Simulation summary

Within r2SCAN+rVV10, Ta2Pt3Se8 [#55] is found to have an energy of formation of -0.71 eV per atom.
Within r²SCAN, rhombohedral LaOF [#166] is found to have an energy of formation of -4.17 eV per atom. Experiment gives it a formation enthalpy of -1211 kJ/mol, or -4.184 eV/atom (powder, 298 K, oxide melt drop solution calorimetry).
Within r²SCAN, β-MnB is found to have an energy of formation of -0.47 eV per atom. As measured, it has a formation enthalpy of -75.31 kJ/mol (298 K).
Na2Pb3I8 [#12] was studied in r2SCAN+rVV10, where its energy of formation equals -0.93 eV per atom.
Within r2SCAN+rVV10, BaAg3Zn2 [P6/mmm] is found to have an energy of formation of -0.18 eV per atom.
Fe5Co6Ge [Immm] was studied in r²SCAN, where its energy of formation equals -0.21 eV per atom.
Within vdW-DF3-opt2, Bi2AsS2 [#12] is found to have an energy of formation of -0.27 eV per atom.
perovskite GdScO3 was studied in r²SCAN, where its energy of formation equals -3.80 eV per atom.
Within r2SCANh, CdSc2S4 thiospinel is found to have an energy of formation of -1.87 eV per atom.
Within r²SCAN, SrLa2WO7 [#14] is found to have an energy of formation of -3.28 eV per atom.
Within GGA-PBEsol, Fe3Sn2 [#166] is found to have an energy of formation of -0.01 eV per atom.
Ca4ZnO5 [I4] was studied in r2SCAN+rVV10, where its energy of formation equals -2.91 eV per atom.
Within r²SCAN, Tb4AgGa12 [#229] is found to have an energy of formation of -0.56 eV per atom.
Within r²SCAN, LaY [#194] is found to have an energy of formation of 0.02 eV per atom.
Sr2AsBr [#166] was studied in r2SCANh, where its energy of formation equals -1.88 eV per atom.
Ba3GeCl2 [#12] was studied in r2SCANh, where its energy of formation equals -1.80 eV per atom.